Q: What does r2SCAN give for Na2TaSbO6 [R-3]?
A: The effective mass of electrons is 0.45 mₑ.

Q: What does PBEsol give for ordered Mg0.5Zn0.5Se [P3m1] (+0.8% biaxial strain in the (0001) plane) (remark: without LO-TO splitting)?
A: The top zone-centre optical mode is 289 cm-1.

Task: estimate the PBE result for ordered W0.5Mo0.5Ge0.25Si1.75 [P4mm] (+1.2% biaxial strain in the (001) plane).
Answer: N(E) within ~0.4 eV of EF 0.137 states/eV per atom, strain energy per atom 5.532 meV per atom and avg. in-plane stress (+ = tension) 5.352 GPa

Q: What does PBEsol give for WC2SiO8 [Pm]?
A: The volume per atom is 10.9 Å^3/atom.

Q: What does PBE give for zincblende ScN [F-43m]?
A: The average high-frequency dielectric constant is 6.613, the n∞ (orientational average) is 2.572 and the extraordinary minus ordinary refractive index is 0.000.
When ScN (Fm-3m) is measured, the electronic permittivity is 8.3 (film, spectroscopic ellipsometry) and the refractive index is 2.46.

Task: estimate the r2SCAN result for TaP [P-6m2].
Answer: wavenumber of the lowest-lying optical phonon at the Brillouin zone centre (negative if imaginary) 321.2 cm-1

Q: What does PBEsol give for SnHf5N6 [C2/m] (+2.4% biaxial strain in the (010) plane, other dimensions held)?
A: The N(E) within ~0.4 eV of EF is 0.289 states/eV per atom, the strain energy per atom is 21.80 meV per atom and the avg. in-plane stress (+ = tension) is 11.53 GPa.

Task: estimate the PBEsol result for Al7YN8 [P4/mmm] (remark: doubtful: the gap is so narrow that the bands may be inverted).
Answer: mh* (harmonic average over directions) 0.625 mₑ